Mg<sub>2</sub>Pt<sub>5</sub>Sb in Pbam, #55, neutral missing Sb atom, 32-atom cell; r2SCAN; electronic density of states near the Fermi level (within about 0.4 eV): 0.300 states/eV per atom
scandium(III) telluride in R-3, #148; MACE-MPA-0 (machine-learned potential); volume per atom: 30.8 A^3/atom; vs measured: Sc2Te3 (Fddd): volume 29.41 Å³/atom (298 K, diffraction)
Hf3Zr2TiN6 in P-3m1, S substituting for N (site 2 of 3), 1 in 24; r2SCAN; a-axis length: 3.203 Å; lattice parameter c: 15.76 Å; average of the 6 shortest interatomic distances from the doping site: 2.472 Å; atomic volume change ΔΩ/Ω<sub>0</sub>: 2.090 %
Pb2Ca2SbBiS in I4mm; PBEsol; ΔE<sub>f</sub>: -0.64 eV/atom
CoAu<sub>5</sub>In<sub>4</sub> (010) in Cm, #8, 6.6 Å film; HSE06; calculated band gap E<sub>g</sub>: 0.00 eV
SrMg<sub>2</sub>Ir<sub>2</sub>, (100)-cut slab, about 11 Å thick (on the ordered crystal's own axes), with Ru for the outermost Ir; r2SCAN; total magnetic moment per atom: 0.23 μB per atom
infinite-layer LaNiO<sub>2</sub>, Ga replacing Ni, 1 in 8; HSE03; total spin magnetic moment of the cell: 1.769 Bohr magnetons; maximum site-projected spin moment: 1.379 Bohr magnetons
Sr<sub>2</sub>CaMg<sub>3</sub>, (110)-cut slab, about 9 Å thick (on the ordered crystal's own axes), with Ba for the outermost Ca; HISS+SOC; electronic density of states near the Fermi level (within about 0.2 eV): 0.893 states/eV per atom
Sc<sub>2</sub>ZrZn, (110)-cut slab, about 9 Å thick (on the ordered crystal's own axes); mTASK; calculated band gap E<sub>g</sub>: 0.00 eV
TaRuCoGa (110) in F-43m, #216, 8.5 Å film; PBEsol; work function φ: 4.61 eV
Zr<sub>5</sub>Zn<sub>4</sub>Ga (110) in P4/mmm, #123, 4.4 Å film; LDA; electronic density of states near the Fermi level (within about 0.2 eV): 1.298 states/eV per atom
copper niobate in P-1, #2; HLE16 (remark: not the ground state; doubtful); harmonic mean of the directional hole effective masses: 1.522 m_e
cubic CaSiO3 perovskite in Pm-3m, Ir substituting for Si, 1 in 7; HSE06 (remark: doubtful: it includes the strain energy of another functional's geometry); substitution energy: 7.92 eV
CaYAgS<sub>3</sub> (100) in P2<sub>1</sub>/m, #11, 14.6 Å film; r2SCAN; IP: 5.59 eV
SbP<sub>5</sub> (001) in P2<sub>1</sub>/m, #11, 16.3 Å film; PBEsol+D3(BJ); work function φ: 4.62 eV
Pd<sub>3</sub>NiSi<sub>4</sub> in Pm, #6, Ge replacing Si (site 2 of 4), 1 in 16; LDA; electronic density of states near the Fermi level (within about 0.4 eV): 0.295 states/eV per atom
BaPtGa<sub>3</sub> (100) in I4mm, #107, 8.9 Å film; r2SCAN (remark: doubtful); electronic density of states near the Fermi level (within about 0.2 eV): 0.489 states/eV per atom
Hf<sub>2</sub>S<sub>3</sub> (11-20) in R-3, #148, 12.1 Å film; r2SCAN; mean nearest-neighbor separation: 2.496 Å; separation of the film's two opposite outermost atomic planes: 12.13 Å; shortest interatomic distance: 2.414 Å
CaCu4Zn4 in I4/m, (101) surface, 15.1 Å film; HSE03; calculated band gap E<sub>g</sub>: 0.00 eV
Ag<sub>3</sub>Al<sub>2</sub>GaS<sub>6</sub> in P31m, #157; CAM-B3LYP; calculated band gap E<sub>g</sub>: 5.16 eV
Bi<sub>2</sub>Sb<sub>2</sub>STe<sub>5</sub> in P2/m, #10; HSE06+D3; volume per atom: 31.9 A^3/atom
Nb<sub>5</sub>W<sub>2</sub> in I4/mmm, #139; PBEsol; elastic stiffness coefficient c<sub>33</sub>: 313.9 GPa; elastic stiffness coefficient c<sub>44</sub>: 41.53 GPa; polycrystalline Poisson's ratio ν (Hill average): 0.374; polycrystalline longitudinal sound velocity: 5.016 km/s; polycrystalline transverse sound velocity: 2.249 km/s; θ<sub>D</sub> from elastic constants: 294.5 K
Th<sub>2</sub>NAsO in P3m1, #156, neutral missing N atom, 30-atom cell, from the pure elements; PBEsol; formation energy E<sub>f</sub>: 3.65 eV
FeCoSn4 in I422, (100) surface, 6.3 Å film; PET-OMat-S (machine-learned potential); surface energy γ: 0.65 J/m²